{"formula": "Sn2Sc2Ca", "sg": "P4mm", "xc": "GW (G₀W₀@PBEsol)", "remark": "doubtful: the step to a band edge, which was taken from another method's bands, may not hold here", "calculated E_g [eV]": 0.5}
{"formula": "AlKO2", "sg": "Fd-3m", "xc": "DFT-PBE", "calculated E_g [eV]": 2.9}
{"formula": "TaTi", "sg": "P3m1", "case": "at 1.5 gigapascals", "xc": "DFT-PBE", "calculated E_g [eV]": 0.0}
{"formula": "MnNbO4", "sg": "Cmmm", "xc": "PET-OMat-S (machine-learned potential)", "remark": "not the ground state; without LO-TO splitting", "highest Γ-point phonon frequency [cm^-1]": 737}
{"formula": "SnSb2S2Te2", "case": "2D sheet, biaxial strain ε_∥ = -0.5%", "xc": "DFT-PBEsol", "remark": "without LO-TO splitting", "highest Γ-point phonon frequency [cm^-1]": 238}
{"formula": "PdNi2ZnSb4", "sg": "P2/m", "case": "+3% biaxial strain in the (100) plane, other dimensions held", "xc": "MACE-MPA-0 (machine-learned potential)", "strain energy [meV atom⁻¹]": 20.29, "average of the two in-plane principal stresses (tension taken as positive) [GPa]": 5.004}
{"formula": "face-centered cubic Ir", "xc": "PET-MAD-S 1.6 (machine-learned potential)", "cell volume per atom [Å3/atom]": 14, "observed": "volume 14.15 Å³/atom (diffraction)"}
{"formula": "ReMoS3Se", "sg": "P3m1", "case": "+1.5% uniaxial deformation along [1-100]", "xc": "PBE+D3(BJ)", "average transverse strain [%]": -0.337}